Simulation summary

Experimentally, NiAsSe (P213) has a volume of 16.66 Å³/atom (diffraction). With DFT (PBEsol), we obtain for NiAsSe [Immm] a cell volume per atom of 17.7 Å^3/atom.